First-principles data

When a 2D slab of germanium monosulfide (-0.75% uniaxial strain along the shortest lattice vector) is calculated with DFT-PBE, the energy relative to the unstrained cell is 0.076 meV/atom and the uniaxial stress, positive in tension is -0.115 N/m.
We ran DFT-r2SCAN on titania (P6_222, No. 180) and found that its volume is 19.8 Å³/atom. As measured, TiO2 (P42/mnm) has a volume of 10.40 Å³/atom (diffraction).
When Na2OsBr6 (Fm-3m, No. 225) is calculated with DFT-PBEsol (remark: without LO-TO splitting), the top optical phonon is 232 cm-1.
We ran HSE06@PBE on a 2D slab of Mo2SSe3 and found that its calculated band gap is 2.11 eV.
When MgGe3Zn2O6 (P3m1, No. 156) (in the MgSn3Zn2O6 lattice) is calculated with DFT-HSE06, the calculated band gap is 2.17 eV.
When fluorite-type PtSn2 (Fm-3m) is calculated with PBEsol+SOC, the density of states within about 0.2 eV of the Fermi level is 0.372 states/eV per atom and the mean Fermi velocity is 8.223 10⁵ m/s.
We ran DFT-PBEsol on CoPdNi2 (C2/m) and found that its density of states within about 0.2 eV of the Fermi level is 1.188 states/eV per atom, its mean Fermi velocity is 2.667 10⁵ m/s, its spin polarisation near the Fermi level is -74.28 % and its largest spin moment on one atom is 1.816 μB.
When Co2CuAl3 (C2/m, No. 12) is calculated with DFT-r2SCAN, the net moment is 0.36 μB/atom.
We ran DFT-PBEsol on ZrVSe4 (P4/mmm, No. 123) and found that its energy of formation is -0.70 eV/atom.
We ran SevenNet-0 (machine-learned potential) on HfNb5N6 (C2/m) and found that its lowest optical phonon at the zone centre (negative if imaginary) is 74.03 cm⁻¹.
When hafnium germanate (Pc, No. 7) is calculated with PBE0@PBE, the calculated smallest direct gap is 6.291 eV.
We ran DFT-PBE on BaSrHfSnO6 (P4/nmm, No. 129) and found that its hole mass (harmonic mean over directions) is 1.266 m_e.
When murdochite-type Ni6MnO8 is calculated with DFT (LDA) (remark: not the ground state), the net moment is 0.00 μB/atom.
We ran DFT-PBEsol on a sheet of BiSb3Se2Te4 (+1.6% uniaxial strain in its plane, at right angles to a shortest lattice vector) and found that its electron affinity is 4.51 eV.
When yttria (Pccn, No. 56) is calculated with PBE0@PBE, the calculated band gap is 5.51 eV. When Y2O3 (Ia-3) is measured, the band gap is 5.6 eV (approximate value).
We ran PBE+D3 on Ge2N2O (Imm2, No. 44) (+3% [010] uniaxial strain, lateral dimensions fixed) and found that its hole mass (harmonic mean over directions) is 1.413 m_e, its energy relative to the unstrained cell is 6.283 meV/atom and its uniaxial stress, positive in tension is 4.768 GPa.
We ran HSE06@PBE on Zn2SeTe (P3m1) (+1.5% shear strain between [1-100] and [0001]) and found that its calculated smallest direct gap is 1.355 eV. Measurements on unstrained ZnSe0.5Te0.5 (alloy, F-43m) find a band gap of 2.3 eV.
We ran DFT (LDA) on GaAlNP (R3m, No. 160) (remark: without LO-TO splitting) and found that its top optical phonon is 675 cm-1.
We ran r2SCAN+rVV10 on PbMgS2 (P-6m2, No. 187) and found that its density is 4.142 g/cm³, its mean distance to the nearest neighbour is 2.527 Å, its lattice constant a is 4.054 Å, its lattice constant c is 16.65 Å and its mean distance from the Mg site to its 3 nearest neighbours is 2.351 Å.
We ran DFT-PBEsol on Ca2Mn2O5 (Pbam) (remark: not the ground state) and found that its density of states within about 0.4 eV of the Fermi level is 0.135 states/eV per atom, its spin polarisation near the Fermi level is 31.61 % and its largest spin moment on one atom is 2.999 μB.
We ran PET-OMat-S (machine-learned potential) on FeAl2F9 (P-3m1, No. 164) (under biaxial strain of -1% in the (0001) plane) and found that its energy relative to the unstrained cell is 1.343 meV/atom and its mean in-plane stress, positive in tension is -1.681 GPa.
When HfCrNO (R3m, No. 160) is calculated with DFT (LDA), the density of states within about 0.2 eV of the Fermi level is 0.425 states/eV per atom, the mean Fermi velocity is 2.507 10⁵ m/s, the spin polarisation near the Fermi level is -94.18 % and the largest spin moment on one atom is 1.062 μB.
We ran DFT-PBEsol on rhombohedral germanium monotelluride and found that its lowest optical phonon at the zone centre (negative if imaginary) is 80.87 cm⁻¹.
We ran DFT-PBEsol on Cr3ZnN (Pm-3m, No. 221) and found that its energy of formation is -0.25 eV/atom.
When IrNi3GeSi3 (Pm, No. 6) is calculated with optB88-vdW, the volume is 13.5 Å³/atom.
We ran PBEsol+D3(BJ) on wurtzite zinc telluride and found that its calculated smallest direct gap is 1.297 eV. Experiment gives ZnTe (P63mc) a band gap of 2.3 eV (nanostructure, micro-photoluminescence of single nanowires at room temperature).
We ran PET-OMat-S (machine-learned potential) on δ-titanium dihydride (Fm-3m, No. 225) (under 9 GPa pressure) and found that its lowest optical phonon at the zone centre (negative if imaginary) is 1186 cm⁻¹.
When PbGe7 (P3m1, No. 156) is calculated with rSCAN, the density of states within about 0.2 eV of the Fermi level is 0.115 states/eV per atom.
We ran GFN1-xTB (tight binding) on wurtzite indium(III) arsenide (P6_3mc, No. 186) (under biaxial strain of +2.4% in the (11-20) plane) and found that its energy relative to the unstrained cell is 7.743 meV/atom and its mean in-plane stress, positive in tension is 1.886 GPa.
When WGeSi (Amm2) is calculated with DFT-PBE, the lattice constant a is 9.308 Å, the lattice constant b is 4.651 Å, the lattice constant c is 8.069 Å, the density is 10.82 g/cm³ and the mean distance to the nearest neighbour is 2.638 Å.
We ran DFT-PBE on TiSO5 (Pnma, No. 62) (remark: doubtful) and found that its mean electron mass is 1.11 m_e.
When InPS4 (I-4, No. 82) is calculated with DFT-PBEsol, the volume is 23.2 Å³/atom. In the lab, it shows a volume of 23.87 Å³/atom (diffraction).